Computed values

Q: What does PET-OMAD-S (machine-learned potential) give for NbZr₂Hf₃N₆ (P3m1, no. 156)?
A: The volume is 11.3 Å^3/atom.

Experimentally, As (R-3m) has a volume of 21.30 Å³/atom (4 K, diffraction).
Q: What does HSE06+D3(BJ) give for As (C2/m, no. 12)?
A: The volume is 20.1 Å^3/atom.

Task: estimate the SOGGA result for BaSrCo4P8 (P4/mmm) (at 3 GPa).
Answer: volume 15.9 Å^3/atom

Task: estimate the DFT (PBEsol) result for Zn₂HgBeSe₄ (R3m, no. 160) (+2% uniaxial strain along [0001]).
Answer: volume 22.7 Å^3/atom

Task: estimate the DFT (r2SCAN) result for CoCaSb₂ (P4/nmm, no. 129) (remark: doubtful).
Answer: volume 23.4 Å^3/atom

Q: What does HSE06+D3 give for CS₂ (Cmce, no. 64)?
A: The volume is 29.5 Å^3/atom.

Task: estimate the rVV10 result for Nb₂SSeTe₂ (P3m1, no. 156) (+1% biaxial strain in the (0001) plane).
Answer: volume 25.3 Å^3/atom

Q: What does EAM (force field) give for TaWNiAl (F-43m)?
A: The volume is 16.0 Å^3/atom.

Q: What does vdW-DF-cx give for MnSTe (F-43m, no. 216)?
A: The volume is 18.8 Å^3/atom.

In experiments on unstrained CdSe (P63mc), the volume is 28.05 Å³/atom (diffraction).
Task: estimate the AM05 result for rock-salt CdSe (+0.75% uniaxial strain along [001]).
Answer: volume 22.6 Å^3/atom

When InAu3 (Pmmn) is measured, the volume is 17.98 Å³/atom (diffraction).
Q: What does PET-MAD-S 1.6 (machine-learned potential) give for InAu₃ (I4/mmm, no. 139)?
A: The volume is 18.6 Å^3/atom.

Task: estimate the EAM (force field) result for NiPt (Pmmn, no. 59) (+1% uniaxial strain along [001]).
Answer: volume 12.7 Å^3/atom

As measured, SrO (Fm-3m) has a volume of 17.18 Å³/atom (diffraction).
Q: What does AM05 give for zinc-blende SrO?
A: The volume is 21.5 Å^3/atom.

In the lab, PdSe2 (Pbca) at ambient pressure shows a volume of 21.20 Å³/atom (diffraction).
Q: What does GAM give for PdSe2 (Pa-3) (at 5 GPa)?
A: The volume is 20.8 Å^3/atom.

Experiment gives C6H15N3O7 (P21) at ambient pressure a volume of 8.63 Å³/atom (98 K, diffraction).
Q: What does BEEF-vdW give for C₆H₁₅N₃O₇ (P2₁, no. 4) (at 2 GPa)?
A: The volume is 8.4 Å^3/atom.

Q: What does DFT (r2SCAN) give for Ni₅Pt₂Co (I4/mmm, no. 139) (-0.75% uniaxial strain along [001])?
A: The volume is 11.9 Å^3/atom.